GGA-PBEsol run on KAu (P-6m2) finished: average volume per atom = 35.5 A^3/atom
PET-OMat-S (machine-learned potential) run on Bi3Sb2Te (P-3m1, trigonal) (remark: doubtful: it relaxed to a cell whose proportions differ from the given one's by over 8%) finished: average volume per atom = 32.9 A^3/atom
GGA-PBEsol run on CrB-type TaB finished: average volume per atom = 11.1 A^3/atom [observed: volume 11.21 Å³/atom (diffraction)]
SevenNet-l3i5 (machine-learned potential) run on BaAuAs2 (Cmcm, orthorhombic) finished: average volume per atom = 25.8 A^3/atom